Computed values

formula & space group & system & theory & remark & result & experimental value \\
\hline
Ba3SrAu4Sn2 & C2 & - & DFT (LDA) & doubtful: it includes the strain energy of another functional's geometry & formation energy from the elements -0.73 eV per atom & - \\
GaBNAs & P-6m2 & - & rev-vdW-DF2 & - & bulk modulus K 69 GPa & - \\
GaAl4N5 & I4/m & under 8 GPa pressure & DFT-PBEsol & - & V/N 8.3 Å³ per atom & - \\
MnIrCu2 & I4/mmm & - & vdW-DF-cx & - & net magnetization 0.96 μ_B/atom & - \\
LaH2I & R-3m & - & rVV10 & - & V/N 21.0 Å³ per atom & - \\
Ba3MoO6 & R-3 & - & MS1 & doubtful: it includes the strain energy of another functional's geometry & formation energy from the elements -2.66 eV per atom & - \\
Cu3PO4 & P-3m1 & - & DFT (r2SCAN) & doubtful: it includes the strain energy of another functional's geometry & formation energy from the elements -1.26 eV per atom & - \\
MgZnS2 & Pna21 & under biaxial strain of -0.5% in the (001) plane & PET-OMat-S (machine-learned potential) & - & strain energy 0.375 meV per atom; average in-plane stress (σxx + σyy)/2 (tensile > 0) -0.561 GPa & - \\
NbPS & Immm & - & BEEF-vdW & - & theoretical energy band gap 0.00 eV & band gap 0 eV (a metal, no gap) \\
Mo2PtNi & Pmm2 & in the unit cell of Mo2PtAg & HSE12s & - & theoretical energy band gap 0.00 eV & - \\
Cr2Ru3Ir3 & Fmmm & - & WC & - & net magnetization 0.17 μ_B/atom & - \\
BaSrTiNbO6 & F-43m & - & MACE-MPA-0 (machine-learned potential) & - & formation energy from the elements -3.10 eV per atom & - \\
bismuth selenoiodide (BiSeI) & C2/m & in the unit cell of BiSI & r²SCAN+D3(BJ) & without LO-TO splitting & top zone-centre optical mode 190 cm^-1 & BiSeI (Pnma): highest zone-centre phonon 181 cm⁻¹ (film, Raman) \\
Pt3Pd3Ag3In2Ga & Cmm2 & - & DFT (LDA) & - & V/N 15.6 Å³ per atom & - \\
BaCaAg2As2 & P-3m1 & - & BEEF-vdW & - & V/N 26.0 Å³ per atom & - \\
ZrWS4 & Cm & - & rVV10 & - & wavenumber of the lowest-lying optical phonon at the Brillouin zone centre (negative if imaginary) 62.51 cm^-1 & - \\
Al7P5Sb2 & R3m & - & PET-OMat-S (machine-learned potential) & without LO-TO splitting & top zone-centre optical mode 436 cm^-1 & - \\
Ba4Pb2BiAsSb2 & Pm & on the lattice of Ba4Hg2BiAsSb2 & MS0 & - & electronic DOS in a window of about ±0.2 eV centered on the Fermi energy 0.192 states/eV per atom & - \\
Ag2CdSnSe2S2 & Pm & - & DFT (r2SCAN) & - & theoretical energy band gap 0.00 eV & - \\
Cs4Na4PoTe3 & I4mm & - & hybrid DFT (HSE06) & - & theoretical energy band gap 2.58 eV & - \\
Sc2InN3 & I4/mmm & under biaxial strain of +2.25% in the (001) plane & PET-MAD-S 1.6 (machine-learned potential) & - & V/N 12.1 Å³ per atom & - \\
TiRuPdGa & I-4m2 & - & DFT-PBEsol & - & V/N 14.1 Å³ per atom & - \\
Ca2Zn3La & P4/mmm & - & hybrid DFT (HSE06) & - & theoretical energy band gap 0.00 eV & - \\
SrCaZnAs2 & Cmc21 & under biaxial strain of +0.8% in the (100) plane & DFT (r2SCAN) & - & wavenumber of the lowest-lying optical phonon at the Brillouin zone centre (negative if imaginary) 78.30 cm^-1 & - \\
Ni5Sn & Cmmm & - & DFT-PBEsol & without LO-TO splitting & top zone-centre optical mode 271 cm^-1 & - \\
Cs2GeP2 & Ibam & - & hybrid DFT (HSE06) & - & theoretical energy band gap 1.95 eV & - \\
AsPO4 & Cmcm & - & optB86b-vdW & - & V/N 12.7 Å³ per atom & AsPO4 (Pnma): volume 12.71 Å³/atom (diffraction) \\
PtAuCuZn & Pmmm & - & DFT-PBEsol & - & ρ(300 K) 5.0 μΩ·cm & - \\
ZnScTlSSe3 & P1 & - & DFT-PBEsol & - & V/N 26.1 Å³ per atom & - \\
chalcopyrite zinc tin arsenide & - & - & revTPSS & doubtful: it includes the strain energy of another functional's geometry & formation energy from the elements -0.14 eV per atom & formation enthalpy -58.6 kJ/mol \\
ZnC4H4Se4 & C2 & - & DFT (r2SCAN) & - & wavenumber of the lowest-lying optical phonon at the Brillouin zone centre (negative if imaginary) 37.28 cm^-1; direction-averaged optical dielectric constant 4.022; mean long-wavelength refractive index 2.006 & - \\
MnVCo6In4 & C2/m & - & DFT-PBEsol & - & wavenumber of the lowest-lying optical phonon at the Brillouin zone centre (negative if imaginary) 69.90 cm^-1 & - \\